NaPdPSe4 [I4/mcm] (-0.5% biaxial strain in the (100) plane) was studied in GGA-PBEsol, where its CBM effective mass equals 0.39 m_e.
Within DFT-LDA, K2TaNbO6 [R3m] (-2.25% biaxial strain in the (0001) plane, other dimensions held) (remark: doubtful: the cell may not be fully relaxed) is found to have an average distance from each atom to its closest neighbor of 2.093 Å and a longest K–X distance (X = first-shell neighbor) of 2.785 Å.
WSnS2Se2 [P-6m2] was studied in SCAN, where its average DOS within approximately ±0.2 eV of the Fermi level equals 0.290 states/eV per atom.
SnGeTi2O8 [Pmmm] (+0.8% uniaxial strain along [001]) was studied in HSE06 hybrid DFT, where its calculated Eg^dir equals 3.048 eV.
TiNbV2N4 [P3m1] (-4.5% biaxial strain in the (0001) plane, other dimensions held) was studied in GGA-PBEsol, where its average DOS within approximately ±0.2 eV of the Fermi level equals 0.442 states/eV per atom, its E(ε) − E(0) equals 102.7 meV per atom and its average of the two in-plane principal stresses (tension taken as positive) equals -38.12 GPa.
TaNbSe5 [Amm2] was studied in PET-OMat-S (machine-learned potential), where its heat of formation equals -0.38 eV per atom.
Nb2CN [P-3m1] (+2% biaxial strain in the (0001) plane) was studied in LAK, where its average DOS within approximately ±0.2 eV of the Fermi level equals 0.475 states/eV per atom, its E(ε) − E(0) equals 16.88 meV per atom and its average of the two in-plane principal stresses (tension taken as positive) equals 12.05 GPa.
Within PET-MAD-S 1.6+D3(BJ) (machine-learned potential), CuZn2InSe4 [I-42m] (at 1.5 GPa) (remark: without LO-TO splitting) is found to have an ω_max(Γ) of 230 cm-1.
InAl2N3 [Cm] was studied in GGA-PBE, where its volume equals 12.3 Å³ per atom.
Within GGA-PBE, Zr2MoRh3 [R-3m] (+3% biaxial strain in the (0001) plane, other dimensions held) is found to have an average distance from each atom to its closest neighbor of 2.734 Å, a shortest Zr–neighbor distance in the first coordination shell of 2.989 Å and a longest Zr–X distance (X = first-shell neighbor) of 3.312 Å.
Within WC, YReOs2Si2 [Cmmm] is found to have a calculated electronic band gap of 0.00 eV.
ordered In0.2Al0.8P [R3m] was studied in GGA-PBEsol, where its direction-averaged hole mass mh (harmonic mean) equals 0.361 m_e.
B1 NaH was studied in GGA-PBE (remark: doubtful; without LO-TO splitting), where its ω_max(Γ) equals 506 cm-1. In the lab, it shows a highest zone-centre phonon of 500.3 cm⁻¹ (powder, zone-centre TO phonon).
AlBNP [R3m] was studied in GGA-PBEsol, where its lowest optical-branch frequency at the BZ center (negative for an imaginary mode) equals 194.6 cm-1.
Within PET-OMat-S (machine-learned potential), a sheet of GeSb2Se4 is found to have an in-plane ⟨Y2D⟩ of 54.70 N/m.
Within GGA-PBEsol, Ru3Rh [R-3m] is found to have a unit-cell parameter a of 2.664 Å, a unit-cell edge length c of 26.15 Å, a calculated density of 12.59 g/cm³ and an average distance from each atom to its closest neighbor of 2.650 Å.
Within PBEsol0, SnO2 [P3_221] is found to have a calculated Eg^dir of 4.089 eV. In experiments on SnO2 (rutile, P42/mnm), the band gap is 3.7 eV (0 K).
TiO2-II [Pbcn] was studied in HSE06 hybrid DFT, where its calculated electronic band gap equals 4.10 eV. Measurements on TiO2 (Pbcn) find a band gap of 3.18 eV (powder, nanostructure, valence-loss EELS and UV-VIS diffuse reflectance).
Within SevenNet-0+D3(BJ) (machine-learned potential), Li6Hf2O7 [C2/c] (+2.4% uniaxial strain along [100]) is found to have an E(ε) − E(0) of 3.291 meV per atom and a uniaxial stress (+ tensile, − compressive) of 4.285 GPa.
CuSn2Sb2 [P-3m1] (at 2 GPa) was studied in GGA-PBE, where its unit-cell parameter a equals 3.304 Å, its unit-cell edge length c equals 25.34 Å, its calculated density equals 7.551 g/cm³, its average distance from each atom to its closest neighbor equals 3.018 Å and its avg. NN distance at the Cu site (6 neighbors) equals 2.590 Å.
Within PET-MAD-S 1.6+D3(BJ) (machine-learned potential), cubic perovskite CsSnI3 is found to have a volume of 47.0 Å³ per atom. Experimentally, CsSnI3 (Pnma) has a volume of 43.59 Å³/atom (300 K, diffraction).
Within GGA-PBE, HfTi2VO8 [Pmmm] (+2% uniaxial strain along [001], other dimensions held) is found to have a total magnetic moment per atom of 0.08 μB/atom.
Within GGA-PBE, pyrite-type MgTe2 (+1.5% biaxial strain in the (111) plane) is found to have a lowest optical-branch frequency at the BZ center (negative for an imaginary mode) of 55.06 cm-1.
Within r2SCAN meta-GGA, Ca3Mn2O8 [R-3m] is found to have a total magnetic moment per atom of 0.31 μB/atom.
Within r2SCANh, YGa2AlN4 [P2/m] (on the lattice of YSc2AlN4) is found to have a calculated electronic band gap of 2.09 eV.
Within GGA-PBEsol, Y2ScAlO6 [P-6m2] (on the lattice of La2ScAlO6) is found to have a CBM effective mass of 1.02 m_e.
Within MACE-MPA-0 (machine-learned potential), TiSi2-type TiGe2 (+1.5% uniaxial strain along [010]) is found to have an E(ε) − E(0) of 2.692 meV per atom and a uniaxial stress (+ tensile, − compressive) of 3.533 GPa.
Within SevenNet-l3i5 (machine-learned potential), Mn3Co3Ga2 [R-3m] is found to have a volume of 12.1 Å³ per atom.
Within DFT-LDA, GaAlO3 [R3] (remark: doubtful: it includes the strain energy of another functional's geometry) is found to have an energy difference ΔE with respect to the R3c ordered configuration of 6.733 meV per atom.
cubic BAs [F-43m] was studied in GW (G0W0 from PBE), where its calculated Eg^dir equals 4.090 eV. Measurements on it find a smallest direct gap of 4.12 eV (zinc blende, 300 K, spectroscopic ellipsometry).
Within GGA-PBE, GeSe2 [Fdd2] is found to have a longest Ge–X distance (X = first-shell neighbor) of 2.405 Å.
Within GGA-PBE, antifluorite Mg2Pb (+1.5% biaxial strain in the (001) plane, other dimensions held) is found to have an E(ε) − E(0) of 2.977 meV per atom and an average of the two in-plane principal stresses (tension taken as positive) of 1.078 GPa.